- trigonal TaMo3SeTe7 [P3m1]: rev-vdW-DF2 V/N 25 Å³ per atom
- orthorhombic SnGeO4 [Cmmm], uniaxial strain ε = +0.75% along [010]: rigid-ion Morse (force field) V/N 11 Å³ per atom
- trigonal SnPtS4 [P3m1], +0.8% (0001) biaxial strain: WC electron effective mass m* 0.54 m0
- orthorhombic HfZr2NbN4 [Cmmm], +2.25% (001) biaxial strain: r²SCAN D(E) averaged from about 0.2 eV below to about 0.2 eV above EF 0.350 states/eV per atom
- trigonal MgCd2ZnO4 [P3m1]: PW91 calculated energy band gap 0.2 eV
- rutile SnO2 [P42/mnm], -0.8% uniaxial strain along [001]: HSE calculated energy band gap 2.9 eV [expt.: unstrained SnO2 (rutile, P42/mnm): band gap = 3.5 eV]
- cubic SiSn [Pm-3m]: SevenNet-l3i5 (machine-learned potential) energy relative to the R-3m phase 266.3 meV/atom
- trigonal Al4TeSeS2 [P3m1]: HSE06@PBE calculated min. direct gap 1.853 eV
- monoclinic MgHg2ZnSe4 [C2]: GGA-PBEsol energy relative to the ordered Pmm2 structure -0.286 meV/atom
- monoclinic HfMo2N3 [Cm]: WC D(E) averaged from about 0.4 eV below to about 0.4 eV above EF 0.306 states/eV per atom
- rhombohedral YBiTe3 [R3m], +0.8% (0001) biaxial strain: PBE+D3(BJ) energy difference ΔE with respect to the unstrained lattice 0.862 meV/atom, mean biaxial stress (tension positive) 0.520 GPa
- tetragonal Si3C [P-4m2], +3.6% (001) biaxial strain: r2SCAN+D3(BJ) D(E) averaged from about 0.2 eV below to about 0.2 eV above EF 0.050 states/eV per atom
- trigonal YScInN3 [P3m1]: PBE+rVV10L (remark: doubtful) mh* (harmonic average over directions) 0.426 m0
- L12 PtAu3 [Pm-3m]: r²SCAN bulk elastic modulus 178 GPa
- tetragonal Zr2CN [P4/mmm], 22% unlike-species pairs, P4/mmm ordering: RPBE (remark: doubtful: it includes the strain energy of another functional's geometry) formation energy -1.3 eV per atom
- IrCuAl [P3m1], at 9 GPa: r²SCAN length of lattice vector a 2.736 angstrom, c 6.002 angstrom, ρ_calc 12.07 g/cc, mean NN distance 2.502 angstrom, average Ir-site bond length (12 nearest neighbors) 2.656 angstrom
- Fe7Co [Im-3m]: GGA-PBEsol magnetic moment 2.2 Bohr magnetons per atom
- hexagonal NaScF4 [P-6], +1% (11-20) biaxial strain: GGA-PBEsol energy difference ΔE with respect to the unstrained lattice 0.938 meV/atom, mean biaxial stress (tension positive) 1.463 GPa
- rhombohedral Li2TaNbO6 [R3]: GGA-PBE mh* (harmonic average over directions) 1.918 m0
- monoclinic Hg4SSe2Te [Cm]: PET-OMat-S (machine-learned potential) formation energy -0.1 eV per atom
- alpha-SnSe [Pnma]: rVV10 V/N 29 Å³ per atom [expt.: SnSe (Fm-3m): volume = 27.27 Å³/atom (diffraction)]
- tetragonal Pb2OS [P-4m2]: rVV10 (remark: without LO-TO splitting) highest optical phonon frequency at Γ 230 cm-1
- tetragonal K2SnCl6: r²SCAN V/N 28 Å³ per atom [expt.: volume = 27.61 Å³/atom (diffraction)]
- hexagonal TaNb4P5 [P-6m2]: PET-OMAD-S (machine-learned potential) V/N 16 Å³ per atom